Computed values

Zn$_{2}$NF in #33 was studied in r2SCAN (remark: signs depend on the cell's orientation), where its e$_{15}$ component of the piezoelectric stress tensor equals -0.11 C m⁻², its e$_{24}$ component of the piezoelectric stress tensor equals -0.10 C m⁻², its e$_{31}$ component of the piezoelectric stress tensor equals 0.35 C m⁻², its e$_{32}$ component of the piezoelectric stress tensor equals 0.33 C m⁻² and its e$_{33}$ component of the piezoelectric stress tensor equals 0.47 C m⁻².
PdSnS in Pca21 was studied in r2SCAN, where its ε$_{∞}$ equals 23.4, its ε$_{0}$ − ε$_{∞}$ equals 8.97, its refractive index (RI) equals 4.84, its Δn equals 0.273, its reflectivity below the band gap equals 0.432 and its electronic polarizability equals 12.4 Å³ per formula unit.
Hole carriers in K$_{6}$MgO$_{4}$ in #186 was studied in HSE06 with spin–orbit coupling, where its Seebeck coefficient (1e+18 cm⁻³ doping, 300 K) equals 648 μV K⁻¹, its Seebeck coefficient (1e+19 cm⁻³ doping, 300 K) equals 449 μV K⁻¹, its Seebeck coefficient (1e+20 cm⁻³ doping, 300 K) equals 255 μV K⁻¹ and its Seebeck coefficient (1e+21 cm⁻³ doping, 300 K) equals 80 μV K⁻¹.
Within r²SCAN+U and HSE06, olivine MgMnSiO$_{4}$ is found to have a highest longitudinal-optic (LO) polar mode frequency of 1055 cm⁻¹.
Electrons in CaHI in P4/nmm was studied in HSE06 with spin–orbit coupling, where its Seebeck coefficient (1e+18 cm⁻³ doping, 600 K) equals -550 μV K⁻¹, its Seebeck coefficient (1e+19 cm⁻³ doping, 600 K) equals -353 μV K⁻¹, its Seebeck coefficient (1e+20 cm⁻³ doping, 600 K) equals -169 μV K⁻¹ and its Seebeck coefficient (1e+21 cm⁻³ doping, 600 K) equals -61 μV K⁻¹.
Within r²SCAN with spin–orbit coupling, AlGeS in #166 (remark: The undoped crystal's own electrons and holes change the coefficient by 10 μV/K or more up to 10¹⁸ per cm³ at 600 K and up to 10¹⁹ at 900 K, and the second set's often at heavier doping and lower temperature too. Those values hang on the gap, and on giving electrons and holes the same relaxation time. r2SCAN usually makes a gap too narrow. HSE06 gives these bands a gap of 0.78 eV) is found to have a n$_{i}$ at 300 K of 1.5e+15 cm⁻³, a n$_{i}$ at 600 K of 5.5e+17 cm⁻³ and a n$_{i}$ at 900 K of 5.2e+18 cm⁻³.
Measurements on Cd2SeS (alloy, P63mc) find a refractive index of 2.35 (film, transmission). Within r²SCAN and r²SCAN+rVV10, Cd2SeS in P3m1 is found to have an ε$_{∞}$ of 5.89, an ε$_{0}$ − ε$_{∞}$ of 3.34, a refractive index (RI) of 2.43, a Δn of 0.012, a reflectivity below the band gap of 0.173 and an electronic polarizability of 15.8 Å³ per formula unit.
KZn2(BO3)Cl2 in No. 155 was studied in r2SCAN, where its C$_{11}$ equals 95.8 GPa, its C$_{12}$ equals 38.4 GPa, its C$_{13}$ equals 19.5 GPa, its C$_{33}$ equals 28.4 GPa, its C$_{44}$ equals 7.0 GPa and its C$_{14}$ equals 3.2 GPa.